DFT results

We ran DFT-LDA on gamma-TiAl (+0.75% uniaxial strain along [110]) and found that its lowest zone-centre optic mode frequency (negative when imaginary) is 270.1 1/cm.

When Mg4Pb4Te3SSe4 (space group P1) is calculated with r2SCAN meta-GGA, the harmonic average of the effective mass of holes over crystal directions is 0.455 m₀.

We ran HSE06 hybrid DFT on Rh2ZnPtBi8 (space group I4/mmm) and found that its average DOS within approximately ±0.4 eV of the Fermi level is 0.289 states/eV per atom.

When rubidium uranium oxide (Rb2UO4) (space group I4/mmm) is calculated with TASK, the harmonic average of the effective mass of holes over crystal directions is 2.791 m₀.

When Sn2Pb2GeSTe4 (space group Imm2) is calculated with DFT (PBEsol), the harmonic average of the effective mass of holes over crystal directions is 0.084 m₀.

We ran HSE06 hybrid DFT on Fr2SnH6 (space group P-3m1) and found that its atomic volume is 19 A^3/atom.

We ran DFT (PBEsol) on palladium lead phosphide (PdPb3P4) (space group I-42m) and found that its ΔHf is 0.1 eV atom⁻¹.

When Ga4AsBi3 (space group P-43m) is calculated with TASK, the computed electronic band gap is 0.0 eV.

When PbSb3 (space group R-3m) is calculated with DFT (PBEsol), the atomic volume is 31 A^3/atom.

When chalcopyrite-type CuPN2 (-2.4% uniaxial strain along [001]) is calculated with mBJ (remark: doubtful), the harmonic average of the effective mass of holes over crystal directions is 3.372 m₀.

In the lab, MoCo3 (P63/mmc) shows a volume of 11.69 Å³/atom (diffraction). We ran DFT (PBEsol) on intermetallic MoCo3 (space group I4/mmm) and found that its atomic volume is 11 A^3/atom.

When Ru3Cu7 (space group Cm) is calculated with HSE06 hybrid DFT (remark: doubtful: it includes the strain energy of another functional's geometry), the ΔHf is 0.2 eV atom⁻¹.

When O3-LiNiO2 (at 4 GPa) is calculated with r2SCAN meta-GGA, the average DOS within approximately ±0.2 eV of the Fermi level is 0.533 states/eV per atom, the average electron speed at the Fermi level is 1.827 10⁵ m/s, the spin polarization near the Fermi level is 100 % and the max. atomic spin moment ms is 0.933 μB.

When intermetallic FeCoAl2 (space group I4/mmm) is calculated with r2SCAN+rVV10, the average DOS within approximately ±0.4 eV of the Fermi level is 0.882 states/eV per atom and the energy relative to the P4/mmm ordering with 33% unlike pairs is -0.188 meV per atom.

Experimentally, unstrained Ti2N (P42/mnm) has a density of 4.913 g/cm³ (X-ray density). Experimentally, unstrained Ti2N (ε, tetragonal, P42/mnm) has a = 4.94, c = 3.03 Å. We ran r2SCAN meta-GGA on ε-Ti2N (space group P42/mnm) (-4.5% uniaxial strain along [001]) and found that its lattice constant a is 4.982 Å, its cell length c is 2.886 Å, its volumetric mass density is 5.087 g/cm³, its average nearest-neighbor distance is 2.033 Å, its d_min(N–first shell) is 2.033 Å and its distance from nitrogen to the furthest atom in its first coordination sphere is 2.090 Å.

When indium tin sulfide (In2SnS5) (space group P1) is calculated with HSE06 hybrid DFT, the ΔHf is -0.5 eV atom⁻¹.

We ran AM05 on Li2CP2 (space group I4/mmm) and found that its harmonic average of the effective mass of holes over crystal directions is 0.312 m₀.

We ran DD-r2SCANH on Cd3GeS3Te (space group Amm2) and found that its computed minimum direct band gap is 2.218 eV.

We ran EAM (force field) on intermetallic Ti2CuAl (space group P21/m) (+2.4% uniaxial strain along [100]) (remark: doubtful: it relaxed to a cell whose proportions differ from the given one's by over 8%) and found that its ΔE vs. the undeformed cell is 0.742 meV per atom and its axial stress under uniaxial loading (tensile positive) is 0.585 GPa.

When copper indium gallium selenide (Cu2InGaSe4) (space group I-4) is calculated with HSE06 hybrid DFT, the computed minimum direct band gap is 2.531 eV.

When intermetallic Hf3Nb3Pt2 (space group Pmm2) (-3% uniaxial strain along [010]) is calculated with vdW-DF2, the computed electronic band gap is 0.0 eV.

When CsNa2SbSe4 (space group I-42m) is calculated with DFT (PBEsol), the lattice constant a is 7.661 Å, the cell length c is 8.969 Å, the volumetric mass density is 3.890 g/cm³ and the average nearest-neighbor distance is 2.740 Å.

We ran SevenNet-0 (machine-learned potential) on cobalt iron boride (Co2FeB2) (space group P4/mbm) (remark: without LO-TO splitting) and found that its highest optical phonon frequency at Γ is 722 1/cm.

Experimentally, KO (Cmce) has a = 6.736, b = 7.001, c = 6.479 Å (diffraction, on the paper's own axes). Experimentally, unstrained KO (Cmce) has a density of 2.4 g/cm³. We ran HSE06 hybrid DFT on potassium oxide (KO) (space group Cmce) (-1.5% uniaxial strain along [100]) and found that its lattice constant a is 6.644 Å, its lattice constant b is 7.024 Å, its cell length c is 6.544 Å, its volumetric mass density is 2.397 g/cm³, its average nearest-neighbor distance is 2.085 Å and its d_min(O–first shell) is 1.491 Å.

We ran r2SCAN meta-GGA on calcium vanadium chromium boride (CaVCrB6) (space group Imm2) (+0.8% biaxial strain in the (001) plane) and found that its average DOS within approximately ±0.2 eV of the Fermi level is 0.384 states/eV per atom, its ΔE vs. the undeformed cell is 1.653 meV per atom and its mean in-plane stress σ∥ (positive = tensile) is 3.445 GPa.

We ran HSE12s on ordered Ta0.5Nb0.5Co2 (space group P-3m1) (P-3m1 order with 38% unlike pairs) and found that its computed electronic band gap is 0.0 eV.

We ran DFT (PBEsol) on titanium zirconium cobalt silicide (TiZrCoSi2) (space group C2/m) and found that its average DOS within approximately ±0.2 eV of the Fermi level is 0.718 states/eV per atom.

We ran rVV10 on molybdenum rhenium tin sulfide (Mo2ReSnS8) (space group Pm) and found that its ΔHf is -0.5 eV atom⁻¹.

We ran DFT-LDA on intermetallic W2RuCo5 (space group Amm2) (+1.5% uniaxial strain along [010]) and found that its atomic volume is 11 A^3/atom.

We ran HSE06 hybrid DFT on Sn4CGe3 (space group P3m1) (+1.8% shear strain between [0001] and [1-100]) and found that its ΔE vs. the undeformed cell is 0.821 meV per atom and its shear stress is 0.576 GPa.

When Ga4AlBN6 (space group P3m1) is calculated with GW (G0W0@HSE06), the computed minimum direct band gap is 4.147 eV.

We ran HSE06 hybrid DFT on molybdenum chromium palladium nitride (Mo2CrPdN) (space group P4/mmm) (remark: doubtful) and found that its average DOS within approximately ±0.2 eV of the Fermi level is 0.437 states/eV per atom, its spin polarization near the Fermi level is -8.53 % and its max. atomic spin moment ms is 2.825 μB.